First-principles data

According to rSCAN, GaInTe$_{2}$ in P$\bar{6}$m2, hexagonal (remark: doubtful: it includes the strain energy of another functional's geometry) has a ΔH$_{f}$ of -0.44 eV atom⁻¹.
According to DFT (PBEsol), Al$_{4}$TeSeO$_{2}$ in Fmm2, orthorhombic has a volume per atom of 22.4 Å^3/atom.
According to DFT (LDA), MoNbN$_{2}$ in P$\bar{3}$m1, trigonal has a volume per atom of 10.1 Å^3/atom.
At the optB88-vdW level, Al$_{8}$YRb in C2/m, monoclinic ((010) plane strained biaxially by +1%) (remark: doubtful) shows a N(E) within ~0.2 eV of E$_{F}$ of 0.266 states/eV per atom.
According to DFT (PBEsol), ZrHfN$_{2}$ in P4/mmm, tetragonal ((100) plane strained biaxially by +2%) has a computed electronic band gap of 0.00 eV.
According to DFT (LDA), ReMo$_{3}$S$_{8}$ in P$\bar{6}$m2, hexagonal (under uniaxial strain of -1% in the [11$\bar{2}$0] direction) has a N(E) within ~0.4 eV of E$_{F}$ of 0.248 states/eV per atom.
At the DFT (PBEsol) level, LiAlS2 in P3m1 (+3% biaxial strain in the (0001) plane, other dimensions held) shows an E$_{strained}$ − E$_{unstrained}$ of 12.40 meV/atom and an average in-plane stress (σ$_{xx}$ + σ$_{yy}$)/2 (tensile > 0) of 3.363 GPa.
At the DFT (r2SCAN) level, KLaO2 in R-3m shows a wavenumber of the lowest-lying optical phonon at the Brillouin zone centre (negative if imaginary) of 91.93 cm-1.
At the TPSS level, Al$_{2}$AsSb in R3m, rhombohedral ((11$\bar{2}$0) plane strained biaxially by +2%) shows an E$_{strained}$ − E$_{unstrained}$ of 8.018 meV/atom and an average in-plane stress (σ$_{xx}$ + σ$_{yy}$)/2 (tensile > 0) of 2.403 GPa.
At the DFT (PBE) level, IrV3O6 in R3m shows a computed electronic band gap of 0.00 eV.
At the DFT (LDA) level, Al$_{5}$B$_{2}$N$_{7}$ in R3m, rhombohedral shows a direction-averaged hole mass m$_{h}$ (harmonic mean) of 0.935 mₑ.
According to hybrid DFT (HSE06), LiNbO3-type SnZnO$_{3}$ in R3c, rhombohedral has a computed electronic band gap of 3.00 eV. In the lab, it shows a band gap of 3.4 eV.
According to PET-OMAD-S+D3(BJ) (machine-learned potential), GaB$_{5}$N$_{3}$Sb$_{3}$ in C2, monoclinic (under 3 GPa pressure) has a volume per atom of 15.9 Å^3/atom.
At the DFT (PBEsol) level, PtMo in P$\bar{6}$m2, hexagonal (-3% biaxial (0001) strain at constant perpendicular cell length) shows a N(E) within ~0.2 eV of E$_{F}$ of 0.719 states/eV per atom, a mean Fermi speed of 6.058 10⁵ m/s, an E$_{strained}$ − E$_{unstrained}$ of 63.93 meV/atom and an average in-plane stress (σ$_{xx}$ + σ$_{yy}$)/2 (tensile > 0) of -24.28 GPa.
According to DFT (PBEsol), Zr$_{4}$Ge$_{3}$Sn in P3m1, trigonal ((0001) plane strained biaxially by +2.4%) has a N(E) within ~0.2 eV of E$_{F}$ of 0.713 states/eV per atom, an E$_{strained}$ − E$_{unstrained}$ of 9.225 meV/atom and an average in-plane stress (σ$_{xx}$ + σ$_{yy}$)/2 (tensile > 0) of 3.093 GPa.
At the DFT (PBEsol) level, Fe$_{2}$AsCl in P$\bar{6}$m2, hexagonal shows a D$_{calc}$ of 5.989 g/cc, a mean nearest-neighbour (NN) spacing of 2.386 Å and a cell length a of 3.564 Å.
According to DFT (r2SCAN), GeWO$_{5}$ in I4mm, tetragonal has a ΔH$_{f}$ of -1.86 eV atom⁻¹.
According to DFT (PBE), a sheet of Zr2Se3S3 has a computed lowest direct band-gap energy E$_{dir}$ of 0.761 eV.
According to GW (G0W0 from PBE), zincblende CuI has a computed lowest direct band-gap energy E$_{dir}$ of 1.808 eV. In experiments on it, the band gap is 2.95 eV (298 K).
According to DFT (PBEsol), Ta$_{2}$O$_{5}$ in Cmmm, orthorhombic ((010) plane strained biaxially by -1.2%) has a maximum distance from O to its first-shell neighbors of 2.213 Å and an out-of-plane strain ε$_{⊥}$ for the (010) orientation of 0.774 %.
According to DFT (PBEsol), O3-CrKS$_{2}$ ((0001) plane strained biaxially by -2.4%) has a magnetization M of 0.75 Bohr magnetons per atom.
According to LAK, VInO$_{3}$ in R3c, rhombohedral (-3.6% strain along [0001], no Poisson relaxation) has a magnetization M of 0.40 Bohr magnetons per atom.
At the MACE-MPA-0 (machine-learned potential) level, corundum-type Ti2O3 in R-3c (+1% biaxial strain in the (10-10) plane) shows a volume per atom of 10.6 Å^3/atom. When unstrained Ti2O3 (R-3c) is measured, the volume is 10.53 Å³/atom (diffraction).
At the DFT (r2SCAN) level, GaBAs2 in P-4m2 shows a computed electronic band gap of 0.75 eV.